Simulation summary

| compound | space group | system | functional | computed Eg [eV] | experimental value |
|---|---|---|---|---|---|
| Si2CO6 | No. 5 | - | GGA-PBE | 6.31 | - |
| corundum-type In2O3 | R-3c | -1.5% uniaxial strain along [0001] | PBE0@PBE | 3.43 | unstrained In2O3 (corundum type, R-3c): band gap 3.0 eV (approximate) |
| In5BN6 | No. 146 | - | r2SCAN+rVV10 | 0.45 | - |
| cubic SrTiO3 | No. 221 | uniaxially strained by +1% along [001] | B3LYP | 3.50 | unstrained SrTiO3 (cubic perovskite, Pm-3m): band gap 3.18 eV |
| dolomite CaMgC2O6 | - | -3.6% (0001) biaxial strain | WC | 4.99 | - |
| K2MgH4 (potassium magnesium hydride) | No. 139 | +1.2% (001) biaxial strain | PBE0@PBE | 5.25 | - |
| In2STe2 | - | sheet | HSE03 | 0.00 | - |
| SnBi2S2Te2 | No. 119 | - | GGA-PBE | 0.00 | - |
| Li3SbTe4 | No. 221 | - | revPBE | 0.00 | - |
| antifluorite Cu2Te | - | 3 GPa | DFT-LDA | 0.00 | Cu2Te (phase not stated) at ambient pressure: optical gap 1.04 eV (approximate, optical) |
| SnSi3 (tin silicide) | No. 160 | - | HSE03 | 0.57 | - |
| CrReO6 (chromium rhenium oxide) | No. 123 | 5 GPa | GGA-PBE | 0.00 | - |
| SrTiN2 (strontium titanium nitride) | No. 129 | 20 GPa | HSE06 hybrid DFT | 1.66 | SrTiN2 (P4/nmm) at ambient pressure: band gap 1.63 eV (polycrystal, optical absorption edge) |
| zinc-blende AlAs | F-43m | +2% biaxial strain in the (111) plane, other dimensions held | GLLB-SC | 2.53 | unstrained AlAs (F-43m): band gap 2.16 eV (approximate) |
| PbRuO4 (lead ruthenium oxide) | No. 113 | -3% biaxial strain parallel to (100), zero out-of-plane strain | GGA-PBEsol | 0.00 | - |
| Cd5HgS5Se | P3m1 | at 0.5 GPa | HSE06@PBE | 1.29 | - |
| Sc2Se2Te | - | 2D form | HSE06 hybrid DFT | 1.23 | - |
| Na2BiVO6 (sodium bismuth vanadium oxide) | No. 146 | - | GGA-PBE | 0.59 | - |
| Al2PAs | No. 115 | under +3.6% shear between [100] and [001] | GGA-PBE | 1.12 | - |
| FeTe (iron telluride) | No. 67 | +2.4% biaxial strain parallel to (001), zero out-of-plane strain | rev-vdW-DF2 | 0.00 | - |
| Sn2PbSi (tin lead silicide) | No. 156 | fixed Sn2GeSi cell | r2SCAN+rVV10 | 0.00 | - |
| InAlN2 (indium aluminum nitride) | No. 160 | uniaxially strained by -1.6% along [0001] | GGA-PBE | 0.60 | Al0.5In0.5N (alloy, wurtzite, P63mc): optical gap 2.56 eV (film, sputtered on sapphire, degenerate n-type 10^20-10^21 cm-3, Burstein-Moss shifted) |
| Ga4AlP5 (gallium aluminum phosphide) | No. 82 | - | HSE06@PBE | 2.27 | - |
| CaBaHfZrO6 | Pm | - | HSE06@PBE | 5.37 | - |